CaSnO3 (R-3), -1% uniaxial strain along [11-20] by r²SCAN+D3(BJ)-ATM -> atomic volume 13 Å^3/atom; vs measured: unstrained CaSnO3 (R-3): volume 13.29 Å³/atom (diffraction)
Rb2HfCl2I4 (C2/m), +1% uniaxial strain along [100] by HSEsol -> atomic volume 37 Å^3/atom
Sc2Se2Te (Immm), at 1 GPa by LDA -> atomic volume 24 Å^3/atom
LaRhNiP2 (I-4m2) by PBEsol -> atomic volume 16 Å^3/atom
Al3Ni2 (Cmmm) by SevenNet-l3i5 (machine-learned potential) -> atomic volume 13 Å^3/atom
BaRuAs (P4/nmm), -2% biaxial strain in the (001) plane by HSE06 -> atomic volume 28 Å^3/atom
HfTi2S6 (P-31m), -1.5% biaxial strain in the (0001) plane by rVV10 -> atomic volume 20 Å^3/atom
CuIn2 (Fm-3m) by PBEsol -> atomic volume 20 Å^3/atom
Hf3Se2Te4 (P-3m1) by HSE06+D3(BJ) -> atomic volume 27 Å^3/atom
Zn4GaSn (Pmmm) by r2SCAN -> atomic volume 17 Å^3/atom
AlB2N3 (P63mc) by r2SCAN -> atomic volume 7 Å^3/atom
Ba4PdPt3Te4 (C2) by SevenNet-l3i5 (machine-learned potential) -> atomic volume 30 Å^3/atom
MgCa2S3 (Immm) by PET-OMAD-S (machine-learned potential) -> atomic volume 21 Å^3/atom
lutetium disilicate (P21/c) by PBEsol -> atomic volume 12 Å^3/atom; vs measured: Lu2Si2O7 (C2/m): volume 12.51 Å³/atom (293 K, diffraction)
ZnCdHg2SeTe3 (Pmm2) by PBEsol -> atomic volume 31 Å^3/atom
ScNiCuAl (F-43m) by r2SCAN -> atomic volume 14 Å^3/atom